Computed values

TASK gives Al₂MnWO₈ (Cmmm) a maximum site-projected spin moment of 3.045 Bohr magnetons.

r2SCAN meta-GGA predicts that GdCuOSe (P4/nmm) has a maximum site-projected spin moment of 6.912 Bohr magnetons.

WC predicts that a neutral O vacancy defect (site 3 of 8) in ordered Hf₀.₅Ti₀.₅SiO₄ (Cm) (simulation box of 36 atoms) (remark: doubtful: differences from other cells or methods may come from unequal k-meshes, smearings or other settings) has a maximum site-projected spin moment of 1.233 Bohr magnetons.

r²SCAN+rVV10 gives Cs₄Fe₂O₅ (C2/c) (remark: not the ground state) a maximum site-projected spin moment of 3.728 Bohr magnetons.

r2SCAN meta-GGA gives CaMg₆VO₈ (P4/mmm) a maximum site-projected spin moment of 2.375 Bohr magnetons.

DFT (PBEsol) gives the (010) surface of Sc3CoCu2 (Cmmm) (6.7 Å film) (remark: doubtful) a maximum site-projected spin moment of 0.257 Bohr magnetons.

DFT (PBEsol) predicts that Ag₂B₂MnO₆ (R3̄) has a maximum site-projected spin moment of 2.706 Bohr magnetons.

r2SCAN meta-GGA predicts that Tl₂RuCl₂Br₄(0 0 1) (C2/m) (11.6 Å slab) has a maximum site-projected spin moment of 1.414 Bohr magnetons.

optB88-vdW predicts that BaLa2MnS5 (I4/mcm) (remark: not the ground state) has a maximum site-projected spin moment of 3.914 Bohr magnetons. In the lab, BaLa2MnS5 (I4/mcm) shows an ordered moment of 4.21 μB (for Mn, 7 K, powder neutron diffraction).

DFT-LDA gives a neutral native Sn interstitial in Sn₂HfSiO₆ (R3) (simulation box of 40 atoms) a maximum site-projected spin moment of 0.000 Bohr magnetons.

TASK gives VAl₂B₂O₇ (R32) a maximum site-projected spin moment of 2.749 Bohr magnetons.

optPBE-vdW gives CsGdS₂ (R3̄m) a maximum site-projected spin moment of 6.757 Bohr magnetons.